Calculations on Y2Zn2NiPtGe4 [No. 21] with BEEF-vdW yield a cell volume per atom of 17.9 Å^3/atom.
Calculations on V3Cu [Cmmm] (at 5 GPa) with MS-B86bl yield a cell volume per atom of 12.5 Å^3/atom.
With CHGNet 0.3.0 (machine-learned potential), we obtain for ZnHgO2 [C2/c] (-1.5% biaxial strain in the (001) plane) a cell volume per atom of 13.9 Å^3/atom.
Calculations on IrPTe [No. 198] with SOGGA11 yield a cell volume per atom of 18.4 Å^3/atom.
Calculations on anti-B-sesquioxide-type Mg3N2 with r²SCAN yield a cell volume per atom of 11.5 Å^3/atom.
With r²SCAN, we obtain for cubic perovskite SrSiO3 (-2.4% uniaxial deformation along [110]) a cell volume per atom of 9.7 Å^3/atom. Measurements on unstrained SrSiO3 (C2/c) find a volume of 14.87 Å³/atom (293 K, diffraction).
With MACE-MPA-0 (machine-learned potential), we obtain for Ba2CaZn3O3S3 [R3] a cell volume per atom of 20.5 Å^3/atom.
With GGA-PBEsol, we obtain for YSc2Pd3 [No. 123] a cell volume per atom of 18.5 Å^3/atom.
Calculations on rhombohedral V2O3 (-3% (10-10) biaxial strain) with HSE (remark: doubtful) yield a cell volume per atom of 9.8 Å^3/atom. Experiment gives unstrained V2O3 (R-3c) a volume of 9.86 Å³/atom (diffraction).
Calculations on CsRhSe2 [No. 160] with r²SCAN yield a cell volume per atom of 25.7 Å^3/atom.
Calculations on Sb3AlNAs3 [No. 8] (+1.5% (001) biaxial strain) with LDA yield a cell volume per atom of 24.1 Å^3/atom.
With GGA-PBEsol, we obtain for Li3MoO3F3 [R3] (-1% biaxial strain in the (0001) plane) a cell volume per atom of 10.1 Å^3/atom.